Zr<sub>2</sub>HgAl in No. 65
functional: GGA-PBEsol
computed bandgap: 0.0 eV

HgZn<sub>3</sub>S<sub>2</sub>Se<sub>2</sub> in No. 160
functional: HSE
computed bandgap: 1.1 eV

CrMn<sub>2</sub>I<sub>6</sub> in No. 12, +1% biaxial strain in the (001) plane
functional: HSE03
computed bandgap: 1.7 eV

Sc<sub>3</sub>Hf<sub>3</sub>MnTeSe in No. 174, spins ferromagnetic
functional: HSE
computed bandgap: 0.0 eV

MgIn<sub>2</sub>Se<sub>2</sub>Te<sub>2</sub> in No. 5, -2.4% biaxial strain in the (001) plane
functional: OFR2
computed bandgap: 1.2 eV

iron monosilicide in No. 221, +1.5% biaxial strain in the (111) plane, other dimensions held
functional: HSE
computed bandgap: 0.0 eV
measured: unstrained FeSi (P213): band gap = 0.04 eV (approximate, correlated semiconductor, low-temperature gap)

SiBr4 in I-43m
functional: r²SCAN+D3(BJ)
computed bandgap: 4.6 eV

Pd7Al in P-1
functional: r²SCAN
computed bandgap: 0.0 eV

Au<sub>2</sub>ZnGeSe<sub>4</sub> in No. 31
functional: HSE
computed bandgap: 1.3 eV

cesium bromide in No. 221, on the lattice of TlBr
functional: LDA
computed bandgap: 3.9 eV
measured: unstrained CsBr (CsCl type, Pm-3m): band gap = 7.3 eV (mostly low-temperature values)

GaSiO<sub>3</sub> in No. 162, +0.75% shear strain between [1-100] and [0001]
functional: HSE
computed bandgap: 5.4 eV

Pd<sub>2</sub>BiSbAs<sub>2</sub> in No. 4
functional: HSE
computed bandgap: 0.0 eV

Ag<sub>3</sub>AsSe<sub>3</sub> in No. 161, +1.5% biaxial strain in the (0001) plane, other dimensions held
functional: GGA-PBEsol
computed bandgap: 0.6 eV

UGe<sub>3</sub> in No. 221
functional: HSE
computed bandgap: 0.0 eV
measured: band gap = 0 eV (a metal, no gap)

Ba2CaAu in Pmmn
functional: LAK
computed bandgap: 0.0 eV

In<sub>5</sub>AlAs<sub>6</sub> in No. 6
functional: r²SCANh
computed bandgap: 0.9 eV

C<sub>8</sub>H<sub>18</sub>As<sub>2</sub>O<sub>4</sub> in No. 12, at 4 GPa
functional: TASK
computed bandgap: 5.1 eV

BaP<sub>3</sub> in No. 14
functional: HSE
computed bandgap: 2.1 eV

K<sub>5</sub>H<sub>4</sub>Cl in No. 166
functional: GGA-PBEsol
computed bandgap: 3.5 eV

orthorhombic lead(II) bromide
functional: r²SCAN
computed bandgap: 3.6 eV
measured: optical gap = 3.93 eV (8 K, two-photon excitation spectroscopy)

TiCoCu in No. 107, +2.4% biaxial strain in the (001) plane
functional: PBEsol+DMFT
computed bandgap: 0.0 eV

Cs2NaSbO4 in I-4, at 2 GPa
functional: HSE
computed bandgap: 4.6 eV

Sn<sub>3</sub>S<sub>4</sub>Se<sub>2</sub>, free-standing 2D crystal, +3% biaxial strain in its plane
functional: WC
computed bandgap: 1.1 eV

Ba<sub>2</sub>IrO<sub>6</sub> in No. 225
functional: LDA
computed bandgap: 0.0 eV

Ni<sub>2</sub>AuZn in No. 123, at 5 GPa
functional: HSE
remark: doubtful: the cell isn't fully relaxed
computed bandgap: 0.0 eV

SrCd<sub>6</sub>ZnAg<sub>3</sub> in No. 38
functional: HSEsol+SOC
computed bandgap: 0.0 eV

C4H5N3O5 in P-1
functional: DSH
computed bandgap: 5.4 eV

silver aluminium sulfide in No. 156, +3% shear strain between [1-100] and [0001]
functional: HSE
computed bandgap: 2.8 eV
measured: unstrained AgAlS2 (I-42d): band gap = 3.13 eV (single crystal, room-temperature gap)

HfTi<sub>3</sub>P<sub>2</sub> in No. 107
functional: GGA-PBEsol
computed bandgap: 0.0 eV

rhombohedral graphite (carbon), +0.75% uniaxial strain along [11-20]
functional: GFN1-xTB (tight binding)
computed bandgap: 0.0 eV
measured: unstrained C (diamond, Fd-3m): band gap = 5.47 eV (300 K)

TiCo<sub>3</sub> in No. 139
functional: r²SCAN
remark: doubtful
computed bandgap: 0.0 eV

L10 AuCu, -0.8% uniaxial strain along [110]
functional: WC
computed bandgap: 0.0 eV